CdLa₂S₄ in Fd3̄m, at 1.5 GPa by PET-MAD-S 1.6 (machine-learned potential) → cell volume per atom 28 A^3/atom
VPrO₃ in Pm3̄m by DFT-PBEsol → cell volume per atom 11 A^3/atom [experimental value: volume 11.77 Å³/atom (diffraction)]
ordered Cd₀.₇₅Hg₀.₂₅Te in Pm by SevenNet-0 (machine-learned potential) → cell volume per atom 37 A^3/atom
RhCu in P-6m2 by PET-OMat-S (machine-learned potential) → cell volume per atom 13 A^3/atom
Ag₇Pd in Pmm2 by EAM (force field) → cell volume per atom 17 A^3/atom
Li₆NBr₃ in I4/m by DFT-PBE → cell volume per atom 18 A^3/atom [experimental value: Li6NBr3 (Fm-3m): volume 17.59 Å³/atom (diffraction)]
In₂Ga₂AsSb₃ in Pm, ε_biax = -3% in the (100) plane by PET-OMat-S+D3(BJ) (machine-learned potential) → cell volume per atom 29 A^3/atom
KCuNbN2 in P-4m2, -0.8% biaxial strain in the (100) plane by PET-MAD-S 1.6 (machine-learned potential) → cell volume per atom 17 A^3/atom
ScCu3In2O6 in C2/m, -1.2% biaxial strain in the (001) plane by DFT-PBEsol → cell volume per atom 13 A^3/atom
Hf4ZrN5 in I4/m, -0.8% biaxial strain in the (001) plane by DFT-PBEsol → cell volume per atom 11 A^3/atom
ordered AuAl₁.₂₅In₀.₇₅ in P4̄2m by PET-OMat-S (machine-learned potential) → cell volume per atom 21 A^3/atom
gadolinium arsenide in Fm3̄m by DFT-PBEsol → cell volume per atom 24 A^3/atom [experimental value: volume 25.08 Å³/atom (diffraction)]
NbTi₃C₄ in P4̄3m by SevenNet-l3i5 (machine-learned potential) → cell volume per atom 14 A^3/atom
α-germanium selenide in Pnma by r2SCAN+rVV10 → cell volume per atom 24 A^3/atom [experimental value: volume 22.91 Å³/atom (diffraction)]
Bi₂Cs₃ in C2/c by DFT-PBEsol → cell volume per atom 50 A^3/atom [experimental value: volume 50.91 Å³/atom (293 K, diffraction)]
AlMnF₅ in Immm by DFT-PBEsol → cell volume per atom 12 A^3/atom [experimental value: AlMnF5 (Cmcm): volume 12.03 Å³/atom (diffraction)]